Calculated properties

* GeSb<sub>2</sub>Te<sub>4</sub> [R3m], 2D sheet, 1L: LDA (remark: doubtful) ionization potential (IP) 4.70 eV
* BiNa<sub>6</sub>P [P-6m2], neutral Na vacancy (11-fold site), 24-site supercell: AM05 (remark: doubtful) total spin moment per cell 0.192 μB, maximum atom-resolved spin moment 0.016 μB
* orthorhombic GePt(0 0 1), 9.3 Å thick film: PBEsol DOS near E<sub>F</sub> (about ±0.2 eV) 0.457 states/eV per atom
* Hf5Se6Te4 [P3m1], In substituting for Hf (site 5 of 5), 20% In: r2SCAN+rVV10 DOS near E<sub>F</sub> (about ±0.4 eV) 0.220 states/eV per atom
* Sb<sub>3</sub>ScSe<sub>2</sub>Te<sub>4</sub> [Pm], 2D sheet, 1L: rev-vdW-DF2 cleaving energy 0.35 J m-2
* RuSe2 [Pnnm], I substituting for Se, 6.25% I: rev-vdW-DF2 (remark: doubtful: the moment doesn't fit the electron count, so bands are partly filled on this k-mesh) total spin moment per cell 0.686 μB, maximum atom-resolved spin moment 0.106 μB
* MoSSe [P-6m2]: LDA computed largest E<sub>g</sub> near the Fermi energy 0.375 eV, computed ε(lowest unoccupied) − ε(highest occupied) 0.375 eV; vs measured: MoSSe (P3m1): optical gap 1.68 eV (film, 1 layer, photoluminescence)
* HfO2 [P42/nmc], (100) surface, 3.6 Å film: revPBE surface formation energy 0.76 J m-2
* rutile VO2 [P42/mnm], neutral V vacancy, 24-atom cell, O-rich: r2SCAN (remark: doubtful: it includes the strain energy of another functional's geometry) E<sub>f</sub> -2.76 eV
* As<sub>4</sub>Ga<sub>2</sub>In<sub>3</sub>P [R3m]: PBE atomic volume 26.7 Å³ per atom
* Ga<sub>2</sub>SeTe [P3m1], substitutional Ge impurity at the Ga site (site 4 of 4), 1 in every 16 substituted: PBE0 (remark: doubtful) total spin moment per cell 0.000 μB, maximum atom-resolved spin moment 0.000 μB
* FeNi [P-6m2]: PBE lattice constant a 2.513 Å, lattice constant c 4.128 Å, density ρ 8.422 g/cc, mean nearest-neighbor separation 2.513 Å, separation of the closest pair of atoms 2.513 Å; vs measured: FeNi (tetrataenite, P4/mmm): density 8.28 g/cm³